Calculated properties

Q: What does optB86b-vdW give for cubic Mn3Pd (No. 221)?
A: The V/N is 11.6 A^3/atom.

Task: estimate the MACE-MPA-0 (machine-learned potential) result for hexagonal K2NaBi (No. 194).
Answer: V/N 40.9 A^3/atom

Q: What does r²SCAN give for GeS2 (P42/mnm)?
A: The V/N is 20.2 A^3/atom.
Experiment gives GeS2 (I-42d) a volume of 22.88 Å³/atom (diffraction).

Task: estimate the PET-OMAD-S+D3(BJ) (machine-learned potential) result for monoclinic YLu2F3Br6 (No. 12) (-1% [001] uniaxial strain).
Answer: V/N 25.9 A^3/atom

Task: estimate the r²SCAN result for rhombohedral TlBiSTe (No. 160).
Answer: V/N 31.5 A^3/atom

Task: estimate the GGA-PBEsol result for tetragonal TiZn (No. 129).
Answer: V/N 15.0 A^3/atom

Task: estimate the DFT-LDA result for hexagonal LaInO3 (lanthanum indate) (No. 194) (-1% [11-20] uniaxial strain).
Answer: V/N 15.1 A^3/atom
In experiments on unstrained LaInO3 (Pnma), the volume is 13.97 Å³/atom (295 K, diffraction).

Q: What does MACE-MPA-0 (machine-learned potential) give for tetragonal MoPt4 (No. 87)?
A: The V/N is 15.5 A^3/atom.